Within r2SCAN, B2 plutonium monosulphide is found to have a volume per atom of 20.7 Å³ per atom. As measured, PuS (Fm-3m) has a volume of 21.14 Å³/atom (diffraction).